Simulation summary

| Formula | Space group | System | Functional | Result | experiment |
|---|---|---|---|---|---|
| SrNbO$_3$ | #186 | at 15 GPa | vdW-DF2 | average volume per atom 13.4 A^3/atom | SrNbO3 (Pnma) at ambient pressure: volume = 13.07 Å³/atom (diffraction) |
| CrPt6Bi | P4/mmm | - | GGA-PBEsol | electronic density of states near the Fermi level (within about 0.2 eV) 1.107 states/eV per atom; spin polarization near E$_F$ 54.45 %; largest on-site spin moment 2.864 μB; magnetocrystalline anisotropy energy per unit volume (positive values favor an easy axis) 2.937 MJ/m³; orbital magnetic moment of the most magnetic element 0.206 μB | - |